First-principles data

Formula	Space group	Case	Functional	Remark	Result	lab value
In₄TiZr₃Sc₄	C2/m	-	PBEsol+DMFT	-	largest persistent d-electron local moment in the paramagnet 1.256 μB; highest instantaneous on-site magnetic moment of the d electrons 1.952 μB; effective mass enhancement 1.455	-
Pt₃PdS₄	Fmmm	-	TM	-	formation energy from the elements -0.3 eV/atom	-
LaAcK₂O₄	P2/m	-	r2SCAN	without LO-TO splitting	highest Γ-point phonon frequency 455 1/cm	-
NiCsH	Cmcm	using the FrNiH cell parameters	PBEsol	-	DOS near E_F (about ±0.2 eV) 0.388 states/eV per atom	-
YO2	C2/m	-	r²SCAN+D3(BJ)-ATM	-	average ε_∞ 3.880; directionally averaged long-wavelength refractive index 1.970	-
InPO₄	I4₁/amd	-	PET-OMAD-S (machine-learned potential)	-	V/N 11 Å^3/atom	InPO4 (Cmcm): volume 11.75 Å³/atom (diffraction)
Li2O	Fm-3m	-0.5% uniaxial strain along [001]	PET-MAD-S 1.6 (machine-learned potential)	-	energy difference ΔE with respect to the unstrained lattice 0.129 meV/atom; σ (uniaxial, tension positive) -1.105 GPa	-
InScLa	P4/nmm	-	HISS	-	DOS near E_F (about ±0.2 eV) 1.123 states/eV per atom	-
GaSeS	Pmna	-	PET-MAD-S 1.6 (machine-learned potential)	-	lowest zone-centre optic mode frequency (negative when imaginary) 50.48 1/cm; average lattice thermal conductivity at room temperature 2.478 W/m-K; average lattice thermal conductivity of the isotopically pure crystal at room temperature 2.504 W/m-K	-
ZnCu₂I₄	P4̄2m	-	PBEsol	-	formation energy from the elements -0.5 eV/atom	-
AlMoW₄	P4/mmm	-	r²SCAN+rVV10	-	DOS near E_F (about ±0.2 eV) 0.907 states/eV per atom	-
zinc-blende ZnS	F-43m	+4.5% shear strain between [110] and [001]	PBEsol	without LO-TO splitting	highest Γ-point phonon frequency 283 1/cm	unstrained ZnS (F-43m): highest zone-centre phonon 277 cm⁻¹ (Raman scattering at room temperature)
B2 TiRu	Pm-3m	-3% uniaxial strain along [111]	LDA	-	DOS near E_F (about ±0.2 eV) 0.264 states/eV per atom; ⟨v_F⟩ 7.512 10⁵ m/s; energy difference ΔE with respect to the unstrained lattice 10.61 meV/atom; σ (uniaxial, tension positive) -8.249 GPa	-
Au	Fm-3m	+3% uniaxial strain along [001]	r2SCAN	-	in-plane ρ_0 × λ (⊥ c) 8.580 10⁻¹⁶ Ω m²; c-axis resistivity–mean free path product 8.443 10⁻¹⁶ Ω m²; σ (uniaxial, tension positive) 1.202 GPa	-
ZnSb₂	Pna2₁	-	PET-MAD-S 1.6 (machine-learned potential)	-	V/N 31 Å^3/atom	-
Mg2ScTaO6	R3	-	LMBJ	doubtful	harmonic mean of the directional hole effective masses 2.795 m_e	-